Simulation summary

With SevenNet-l3i5+D3(BJ) (machine-learned potential), we obtain for HfPbSi2N4O2 (No. 1) a lowest zone-center optical phonon frequency (negative if imaginary) of 89.59 cm-1.
Calculations on PtTiSi2 (No. 31) with PBEsol yield an E_f of -0.66 eV per atom.
Calculations on boron nitride (BN) (No. 194) with MACE-MPA-0 (machine-learned potential) (remark: doubtful: it includes the strain energy of another functional's geometry) yield an E_f of -1.34 eV per atom. Measurements on BN (P63/mmc) find a formation enthalpy of -60.7 kcal/mol (hexagonal, 298 K, combustion calorimetry).
Calculations on Mg2ZrGeO6 (No. 146) with SevenNet-0 (machine-learned potential) yield an isotropic shear modulus μ (Hill approximation) of 69.93 GPa, a modulus of elasticity (Hill average) of 179.6 GPa, a single-crystal elastic constant C11 of 270.6 GPa, a single-crystal elastic constant C12 of 121.0 GPa, a single-crystal elastic constant C13 of 74.80 GPa and a single-crystal elastic constant C33 of 196.3 GPa.
Calculations on ordered Ta0.5Nb0.5N (No. 44) with PBEsol yield an effective mass of electrons of 0.45 m0.
With PBE, we obtain for Sr2TiMnO6 (Fm-3m) (remark: doubtful) a direction-averaged hole mass mh (harmonic mean) of 2.829 m0.
Calculations on Ti2Ru3RhAl2 (No. 123) (+2% biaxial strain parallel to (001), zero out-of-plane strain) with r2SCAN (remark: doubtful) yield a strain energy of 16.43 meV atom⁻¹.
Calculations on ordered ZnGe0.5Si0.5N2 (No. 7) (-1.5% biaxial strain parallel to (010)) with PET-MAD-S 1.6 (machine-learned potential) yield an average volume per atom of 10.6 Å3/atom.
With r2SCAN, we obtain for TaNbC (No. 156) (+4.5% biaxial strain parallel to (10-10), zero out-of-plane strain) an average nearest-neighbor distance ⟨dNN⟩ of 2.202 Å, a minimum first-shell coordination distance d_min of Nb of 2.215 Å and a longest Nb–neighbour distance in the first coordination sphere of 2.270 Å.
Calculations on Gd2Au2GaSb (No. 187) with PBE+U (remark: doubtful) yield a spin polarization near the Fermi level of 10.52 %.
Calculations on wurtzite gallium(III) antimonide (-0.5% biaxial strain parallel to (0001)) with PBEsol yield a strain perpendicular to the (0001) plane of 0.163 %.
Calculations on AgNi2Al (No. 216) with optB88-vdW yield an average volume per atom of 13.2 Å3/atom.
With PBEsol, we obtain for Ge7C (No. 215) (+3% biaxial strain parallel to (001), zero out-of-plane strain) (remark: doubtful) a strain energy of 19.12 meV atom⁻¹.
Calculations on LaBiAl2O6 (P4/mmm) with r2SCAN yield a lattice constant a of 5.330 Å, a c of 3.774 Å, a mass density of 7.711 g/cm³ and an average nearest-neighbor distance ⟨dNN⟩ of 2.041 Å.
Calculations on 1T-stannic selenide with PBE+D3(BJ) yield an average volume per atom of 25.6 Å3/atom. Experimentally, SnSe2 (P-3m1) has a volume of 25.73 Å³/atom (diffraction).
With PBE+D3(BJ), we obtain for CdI2-type magnesium diiodide (+3.38% [1-100]/[11-20] shear strain) (remark: without LO-TO splitting) a top zone-centre optical mode of 268 cm-1.
Calculations on Sr2LaCr3O8 (No. 123) with r2SCAN yield a largest atomic spin magnetic moment of 2.700 μB.
Calculations on ordered Cd0.5Zn0.5Te (No. 115) (+1.2% biaxial strain parallel to (110)) with PBEsol yield a lattice constant a of 4.419 Å, a c of 6.390 Å, a mass density of 5.765 g/cm³, an average nearest-neighbor distance ⟨dNN⟩ of 2.691 Å, a minimum first-shell coordination distance d_min of Cd of 2.802 Å and a longest Cd–neighbour distance in the first coordination sphere of 2.802 Å.
Calculations on Al3B5N8 (No. 156) (P = 1 GPa) with PBE+D3(BJ) yield a (V − V0)/V0 of -2.614 %.
With PBEsol, we obtain for K4TeO5 (No. 2) an effective mass of electrons of 0.48 m0.
Calculations on HfAsI (No. 156) (+2% biaxial strain parallel to (0001)) with WC yield a calculated lowest direct bandgap of 1.691 eV.
Calculations on AlB2-type zirconium boride with PET-OMat-S (machine-learned potential) yield a lowest zone-center optical phonon frequency (negative if imaginary) of 449.2 cm-1.
With LDA, we obtain for ordered InSbSe0.5Te2.5 (No. 8) (remark: doubtful: it includes the strain energy of another functional's geometry) an E_f of -0.16 eV per atom.
With HSE06, we obtain for a freestanding sheet of Bi2SeTe2 an ionization potential of 5.93 eV.
Calculations on ordered ScIn0.5Ga0.5O3 (No. 146) with PBEsol yield a lattice constant a of 5.289 Å, a c of 14.15 Å, a mass density of 5.383 g/cm³, an average nearest-neighbor distance ⟨dNN⟩ of 2.021 Å, a minimum first-shell coordination distance d_min of O of 1.964 Å and a longest O–neighbour distance in the first coordination sphere of 2.288 Å.
Calculations on Rh2CuAl2 (No. 156) with PBEsol yield a mass density of 7.279 g/cm³, an average nearest-neighbor distance ⟨dNN⟩ of 2.463 Å, a lattice constant a of 4.098 Å, a c of 5.072 Å and an average distance from the Rh site to its 11 nearest neighbors of 2.620 Å.
With HSEsol, we obtain for SrAgAs (No. 194) a calculated lowest direct bandgap of 0.279 eV.
With r2SCAN, we obtain for TiPb2O6 (No. 21) (remark: without LO-TO splitting) a top zone-centre optical mode of 902 cm-1.
Calculations on AlBN2 (No. 160) with LDA yield a mass density of 3.396 g/cm³, an average nearest-neighbor distance ⟨dNN⟩ of 1.632 Å, a lattice constant a of 2.828 Å, a c of 13.94 Å and a mean first-shell distance at the N site of 1.705 Å.
Calculations on GeBi2Te4 (R-3m) (+2% biaxial strain in the (0001) plane) with GFN1-xTB (tight binding) yield a strain energy of 4.046 meV atom⁻¹ and a mean in-plane stress (negative in compression) of 1.093 GPa.
With HSE06, we obtain for ordered AlAs0.75Sb0.25 (No. 8) a calculated lowest direct bandgap of 1.888 eV.
With PBE, we obtain for ZrTi3Si8 (C222) a lattice constant a of 8.392 Å, a lattice constant b of 8.680 Å, a c of 4.883 Å, a mass density of 4.291 g/cm³, an average nearest-neighbor distance ⟨dNN⟩ of 2.560 Å and a minimum first-shell coordination distance d_min of Ti of 2.546 Å.